Simulation summary

WTiGeSi3 (P4/mmm) by hybrid DFT (HSE06) => V/N 14.0 Å^3/atom
ScInCO (P6_3mc) by DFT (r2SCAN) => V/N 14.0 Å^3/atom
Er2BiS2 (I4/mmm) by DFT-PBEsol => V/N 26.3 Å^3/atom
AlB2P3 (P3m1) by DFT (r2SCAN) => V/N 14.4 Å^3/atom
SnGe4Se4Te (R3m), (0001) in-plane biaxial strain of -0.75% by DFT (r2SCAN) => V/N 25.4 Å^3/atom
AgCu8 (I4/mmm), (001) in-plane biaxial strain of +1.6% by EAM (force field) => V/N 12.5 Å^3/atom
CaPdSn (P4/nmm) by DFT-PBEsol => V/N 23.8 Å^3/atom
K2NaH2F (Cm), (001) in-plane biaxial strain of +2.4% by DFT (r2SCAN) => V/N 19.1 Å^3/atom
PtPd3 (I4/mmm) by EAM (force field) => V/N 14.6 Å^3/atom
Ca3SnF2 (Cmcm), (001) in-plane biaxial strain of +1.6% by WC => V/N 23.0 Å^3/atom
Ba2ZnWS6 (Fm-3m) by DFT (r2SCAN) => V/N 22.8 Å^3/atom
CaMgAu2Sn (F222) by hybrid DFT (HSE06) => V/N 23.3 Å^3/atom
Cu5Ge (R32), (0001) in-plane biaxial strain of +0.8% by r2SCAN+D3(BJ)-ATM => V/N 12.0 Å^3/atom
HfTi2VN4 (P3m1) by MACE-MPA-0 (machine-learned potential) => V/N 9.8 Å^3/atom
AlScN2 (C2/m), +3% biaxial strain in the (100) plane by DFT (r2SCAN) => V/N 10.4 Å^3/atom
Hf2Mo (Cmcm) by DFT-PBEsol => V/N 19.1 Å^3/atom
Ba4Zr3O10 (I4/mmm) by DFT-PBEsol => V/N 15.4 Å^3/atom
CdIn2SiAs2P2 (Fmm2) by hybrid DFT (HSE06) => V/N 24.8 Å^3/atom
GaAl3N4 (P3m1), under an applied pressure of 15 GPa by DFT (LDA) => V/N 9.8 Å^3/atom
silicon tetrabromide (SiBr4) (I-42m) by HSE06+D3 => V/N 38.0 Å^3/atom; vs experimental value: SiBr4 (P21/c): volume = 33.91 Å³/atom (147 K, diffraction)
PtSeSO8 (Cm) by rVV10 => V/N 13.9 Å^3/atom
FeGa3 (P42/mnm) by B3LYP => V/N 16.2 Å^3/atom; vs experimental value: volume = 16.12 Å³/atom (diffraction)
LiAlSe2 (I4/mcm) by optB88-vdW => V/N 21.8 Å^3/atom
Ag2AsS3 (Imm2) by PET-OMat-S (machine-learned potential) => V/N 23.2 Å^3/atom